DFT results

tetragonal Hf3 N8 Ti5 (P4/mmm, no. 123) | BLYP (remark: doubtful: it includes the strain energy of another functional's geometry) | enthalpy of formation -1.64 eV/atom
rhombohedral Ca2 I1 P1 (R-3m, no. 166), uniaxial strain ∥ [11-20]: -1.2% | PBE+D3(BJ) | average volume per atom 28.3 A^3/atom; vs measured: unstrained Ca2 I1 P1 (R-3m): volume = 29.75 Å³/atom (diffraction)
VMn2 (P63/mmc), on the lattice of TiMn2 | TPSS (remark: doubtful: the average over energy may be far from the value at the Fermi level itself, and can even change the other way) | mean density of states in a window of roughly ±0.4 eV centred on E_F 1.563 states/eV per atom
In1 Sb1 Se2 Te1, nanosheet, +0.5% in-plane biaxial strain | revPBE+D3(BJ) | energy difference ΔE with respect to the unstrained lattice 0.342 meV per atom | average in-plane stress (tensile positive) 0.430 N/m
triclinic Al1 B2 Ga1 N4 (P1, no. 1), ordered, space group P1, 58% unlike pairs | PW91 | average volume per atom 9.2 A^3/atom
trigonal Ga1 In2 Se1 Te2 (P3m1, no. 156), (0001) plane strained biaxially by -1.5% | PBEsol (remark: doubtful) | energy difference ΔE with respect to the unstrained lattice 2.616 meV per atom
orthorhombic Fe1 Li1 Mn1 O4 (Imma, no. 74) | PBE | net magnetic moment μ 0.84 μ_B/atom
trigonal Nb2 O3 Se1 (P3m1, no. 156), (0001) plane strained biaxially by -3% | r2SCAN | mean density of states in a window of roughly ±0.2 eV centred on E_F 1.066 states/eV per atom
tetragonal La1 Na1 O6 Zr2 (P4/mmm, no. 123) | PBEsol | electron effective mass m* 0.52 m_e
cubic Au1 Cd1 Lu6 (Pm-3, no. 200), at 4 gigapascals | PBE | calculated band-gap energy 0.00 eV
monoclinic Mo1 O6 W1 (P2₁/m, no. 11), uniaxial strain ∥ [001]: -3% | MACE-MPA-0 (machine-learned potential) | energy difference ΔE with respect to the unstrained lattice 6.186 meV per atom | uniaxial normal stress (compression negative) -4.463 GPa
orthorhombic titanium monoselenide (TiSe) (Pnma, no. 62) | PBE | mean density of states in a window of roughly ±0.4 eV centred on E_F 0.617 states/eV per atom
MgZn2O3 (Cm), +2.4% uniaxial strain along [100] | PET-OMat-S (machine-learned potential) | energy difference ΔE with respect to the unstrained lattice 2.686 meV per atom | uniaxial normal stress (compression negative) 2.884 GPa
trigonal S4 Sn1 Ti1 (P-3m1, no. 164), at 1 gigapascals | PBE+D3(BJ) | unit-cell edge length a 3.516 Å | c-axis lattice parameter 11.12 Å | mass per unit volume 4.110 g cm⁻³ | average nearest-neighbor distance 2.491 Å | smallest first-neighbour distance of tin 2.538 Å | longest Sn–neighbour distance in the first coordination sphere 2.538 Å
cubic Ba1 F1 I1 (F-43m, no. 216), at 4 gigapascals | SevenNet-0+D3(BJ) (machine-learned potential) | minimum optical phonon frequency ω_min at the Γ point (imaginary modes negative) 66.42 cm⁻¹
NaMgHCl2 (P2/m) | PW91 | electron effective mass m* 0.45 m_e
monoclinic As1 Ga1 P2 Sb2 (Cm, no. 8), with the lattice vectors of In₂GaP₂As | PBE | mean density of states in a window of roughly ±0.4 eV centred on E_F 0.361 states/eV per atom
orthorhombic Co3 Mn2 Ni3 (Pmm2, no. 25), [100], [001] shear strain component = +2.25% | PET-OMat-S (machine-learned potential) | energy difference ΔE with respect to the unstrained lattice 2.290 meV per atom | shear component of the stress tensor 2.917 GPa
rhombohedral C3 Hf2 N1 Ti2 (R-3m, no. 166), uniaxial strain ∥ [0001]: +1.5% | PET-OMAD-S (machine-learned potential) | energy difference ΔE with respect to the unstrained lattice 2.937 meV per atom | uniaxial normal stress (compression negative) 5.779 GPa
rhombohedral Ni1 Si4 Ti1 (R-3m, no. 166), uniaxial strain ∥ [11-20]: +1% | LDA | mean density of states in a window of roughly ±0.2 eV centred on E_F 0.338 states/eV per atom | energy difference ΔE with respect to the unstrained lattice 0.739 meV per atom | uniaxial normal stress (compression negative) 1.604 GPa
tetragonal niobium nitride (NbN) (I4₁md, no. 109) | r2SCAN | average volume per atom 10.9 A^3/atom; vs measured: NbN (Fm-3m): volume = 10.57 Å³/atom (diffraction)
orthorhombic Al1 Cr1 K1 O4 (Imm2, no. 44) | PBE+U | unit-cell edge length a 5.694 Å | cell parameter along the b axis 8.539 Å | c-axis lattice parameter 9.766 Å
tetragonal Hf2 N2 O1 Ti1 (I4/mmm, no. 139), at 4 gigapascals | PBEsol | volume strain ε_V -1.387 %
rhombohedral O8 P2 Ra2 Sr1 (R-3m, no. 166) | PBEsol | average volume per atom 14.7 A^3/atom
GaAlAsP (Cm), +3% uniaxial strain along [100], other dimensions held | r2SCAN | calculated direct band gap 1.751 eV
trigonal Al1 As3 Ga1 In1 (P3m1, no. 156) | PBE (remark: without LO-TO splitting) | highest-frequency Γ mode without LO–TO splitting 347 cm⁻¹
hexagonal Re1 S4 Ti1 (P-6m2, no. 187), with the lattice vectors of TiReSe₄ | r2SCAN | calculated band-gap energy 0.00 eV
tetragonal Ga4 N1 P3 (P-4m2, no. 115), [100], [001] shear strain component = +6.75% | rev-vdW-DF2 | calculated band-gap energy 0.32 eV
monoclinic Ag2 Ni3 Pd1 Sn2 (Pm, no. 6), +1.5% biaxial (010) strain at constant perpendicular cell length | SevenNet-0 (machine-learned potential) | energy difference ΔE with respect to the unstrained lattice 5.003 meV per atom | direction-averaged in-plane stress σ_ip (positive for tension) 3.243 GPa
cubic cesium hexachloromolybdate(IV) (Cs₂MoCl₆) (Fm-3m, no. 225) | MACE-MPA-0 (machine-learned potential) | longitudinal sound speed in the polycrystalline material 1.831 km s⁻¹ | S-wave velocity of the polycrystalline material 1.058 km s⁻¹ | Debye temperature from elastic wave velocities 107.1 K
tetragonal Hg5 S1 Te4 (I4/mmm, no. 139) | PBEsol (remark: doubtful: it includes the strain energy of another functional's geometry) | enthalpy of formation -0.02 eV/atom
tetragonal Ga6 La1 Pd1 (P4/mmm, no. 123), (110) plane strained biaxially by -1.2% | PET-OMAD-S (machine-learned potential) | average volume per atom 18.5 A^3/atom